First-principles data

monoclinic Cr₂LiTe₄ (space group C2/m) was studied in r²SCAN, where its theoretical density equals 5.79 g/cm³, its decomposition energy ΔE_d (compound minus competing phases) equals 3 meV per atom, its crystal binding energy relative to isolated atoms equals 3.11 eV per atom and its density of states at the Fermi level equals 0.31 per eV per atom.
Within r2SCAN+U, TlCuO (space group P41) is found to have an E_form of -0.61 eV per atom.
Within r2SCAN, for the best-conducting or the mean polarisation, Ba4Bi3SiO12 (space group R-3) (wavelength: 555, thickness: 200) is found to have an energy of the lowest-lying plasmon mode for the most conducting or the mean polarization of 0.91 eV.
tetragonal InMg₄ (space group I4/m) was studied in r²SCAN, where its E_form equals -0.07 eV per atom.
rhombohedral Sc₅Se₄ (space group R-3m) was studied in GGA-PBEsol, where its bulk modulus equals 82 GPa.
Li2SiP2 (space group Fdd2) (carriers: both) was studied in HSE06 with spin-orbit coupling where it matters, averaged at 300 K, over all directions, where its avg. m_h* at the HSE06 level equals 0.78 m_e.
orthorhombic B₄Ir₂Rh₃Sr₂ (space group Fddd) was studied in r²SCAN, where its E_form equals -0.66 eV per atom.
xenotime O₄PY (temperature: 300, grain: 20) was studied in Boltzmann equation in r2SCAN, where its r2SCAN BTE lattice thermal conductivity at 300 K, averaged over x, y and z equals 17.28 W/mK, its lattice thermal conductivity along the least conductive direction at 300 K (BTE, r2SCAN) equals 14.67 W/mK, its max-to-min anisotropy ratio of the phonon thermal conductivity at 300 K from r²SCAN BTE calculations equals 1.53, its average phonon linewidth-to-frequency ratio at 300 K from the Boltzmann transport equation with r2SCAN equals 0.90 %, its relative coherence contribution to the lattice thermal conductivity at 300 K (BTE, r2SCAN) equals 2.04 % and its isotropically averaged lattice contribution to the thermal conductivity for a crystallite size of 20 nm at 300 K (DFT, r2SCAN) equals 6.1 W/mK. Experimentally, it has a thermal conductivity of 12.02 W/(m K) (polycrystal, 98% dense, 293 K, from thermal diffusivity and specific heat).
triclinic F₁₂Ga₃Na₂Zn (space group P-1) was studied in r²SCAN, where its magnetic moment per atom equals 0.00 Bohr magnetons per atom.
the rhombohedral InK₃Sb₁₀Sn₆Zn₇(0001) surface (space group R3c) was studied in r²SCAN, where its surface formation energy equals 0.39 J/m^2.
Within r²SCAN, rhombohedral BiCdO₃ (space group R3) is found to have a computed electronic band gap of 1.22 eV.
Within Boltzmann equation in r2SCAN+rVV10, rhombohedral Ge₂SeTe (space group R3m) (temperature: 300) is found to have a r2SCAN BTE lattice thermal conductivity at 300 K, averaged over x, y and z of 2.38 W/mK, a lattice thermal conductivity along the least conductive direction at 300 K (BTE, r2SCAN) of 1.37 W/mK, a max-to-min anisotropy ratio of the phonon thermal conductivity at 300 K from r²SCAN BTE calculations of 2.10, an average phonon linewidth-to-frequency ratio at 300 K from the Boltzmann transport equation with r2SCAN of 2.56 % and a relative coherence contribution to the lattice thermal conductivity at 300 K (BTE, r2SCAN) of 6.80 %. As measured, Ge2SeTe (alloy, R3m) has a thermal conductivity of 1 W/(m K) (300 K, less the electrons' part).